ordered In0.25Ga0.75Te0.375Se0.625 (space group P3m1) / r2SCAN+D3(BJ) / volume: 28.0 Å³ per atom
3C-SiC (space group F-43m), +1% uniaxial strain along [001] / Tersoff (force field) / volume: 10.1 Å³ per atom [experimental value: unstrained SiC (F-43m): volume = 10.35 Å³/atom (diffraction)]
GaCo3Zr2 (space group P63/mmc) / GGA-PBE / energy of formation: -0.43 eV per atom
Mn2SbCl (space group P3m1) / GGA-PBEsol (remark: doubtful: the cell's symmetry or starting geometry may have kept it from a lower structure) / net moment: 2.37 μB per atom
SnHfTe4, freestanding sheet / GGA-PBE / density of states within about 0.2 eV of the Fermi level: 0.306 states/eV per atom
MoTi2N3 (space group P-3m1) / DFT-LDA / density of states within about 0.2 eV of the Fermi level: 0.507 states/eV per atom
AlBaGe (space group P-6m2), +0.75% (0001) biaxial strain / GGA-PBEsol / density of states within about 0.2 eV of the Fermi level: 0.563 states/eV per atom / mean Fermi velocity: 4.520 10⁵ m/s / energy relative to the unstrained cell: 1.179 meV/atom / mean in-plane stress, positive in tension: 0.865 GPa
Sn4TiS8Se2 (space group P3m1) / PET-MAD-S 1.6+D3(BJ) (machine-learned potential) / shear modulus (Hill average): 22.40 GPa / Young's modulus (Hill average): 56.23 GPa / elastic constant C11: 127.3 GPa / elastic constant C12: 39.40 GPa / elastic constant C13: 12.53 GPa / elastic constant C33: 35.55 GPa
ZrHf2O6 (space group Immm) / HSE / calculated smallest direct gap: 5.215 eV
AlCo8Ta3 (space group R3m), pressure: 5 GPa / GGA-PBE / lattice constant a: 4.702 Å / lattice constant c: 23.04 Å / density: 11.76 g/cm³ / mean distance to the nearest neighbour: 2.463 Å / shortest distance from Co to its first shell of neighbours: 2.333 Å / longest distance from Co to its first shell of neighbours: 2.371 Å
CaF2-type nickel disilicide / MS2 / density of states within about 0.2 eV of the Fermi level: 0.296 states/eV per atom / mean Fermi velocity: 6.311 10⁵ m/s
half-Heusler TiNiGe (space group F-43m) / DFT-LDA / bulk modulus: 167 GPa
ordered Si2.5Ge0.5N4 (space group Pm) / GGA-PBEsol / volume: 10.9 Å³ per atom
AlInN2 (space group P4/mmm), on the lattice of ScInN2 / GGA-PBE (remark: doubtful) / hole mass (harmonic mean over directions): 0.445 m_e
Ir2N (space group P63/mmc) / GGA-PBE / density: 18.28 g/cm³ / mean distance to the nearest neighbour: 2.173 Å / lattice constant a: 2.839 Å / lattice constant c: 10.37 Å / mean distance from the Ir site to its 3 nearest neighbours: 2.173 Å
ordered GaTe0.5Se0.5 (space group R3m) / PBE+D3(BJ) / volume: 27.2 Å³ per atom
CdI2-type silicon disulfide (space group P-3m1) / DFT-LDA (remark: doubtful: it includes the strain energy of another functional's geometry) / energy relative to the Ibam structure: -18.30 meV/atom
HfZrTi2Mo2N6 (space group Pm), -2% biaxial strain in the (001) plane / GGA-PBE / density of states within about 0.4 eV of the Fermi level: 0.355 states/eV per atom / energy relative to the unstrained cell: 11.98 meV/atom / mean in-plane stress, positive in tension: -8.980 GPa
GeSiN2O (space group Cc) / GGA-PBEsol / energy of formation: -1.22 eV per atom
Mn3LiKO6 (space group C2), pressure: 8 GPa / GGA-PBEsol / lattice constant a: 5.255 Å / lattice constant b: 8.307 Å / lattice constant c: 5.569 Å / density: 4.352 g/cm³ / mean distance to the nearest neighbour: 1.936 Å / shortest distance from O to its first shell of neighbours: 1.850 Å
PbCdTe2 (space group Pmn21) / GGA-PBEsol / calculated band gap: 0.69 eV
NbRuPb2O6 (space group I4/m) / GGA-PBE / density of states within about 0.2 eV of the Fermi level: 0.337 states/eV per atom / spin polarisation near the Fermi level: -87.37 % / largest spin moment on one atom: 0.605 μB
cotunnite (PbCl2) (space group Pnma), +1.6% uniaxial strain along [100], other dimensions held / GGA-PBEsol / mean distance to the nearest neighbour: 2.840 Å / shortest distance from Cl to its first shell of neighbours: 2.817 Å / longest distance from Cl to its first shell of neighbours: 3.107 Å
Ni4FeYSe8 (space group F-43m), pressure: 3 GPa / GGA-PBEsol / density of states within about 0.4 eV of the Fermi level: 0.706 states/eV per atom / spin polarisation near the Fermi level: -19.02 % / largest spin moment on one atom: 2.734 μB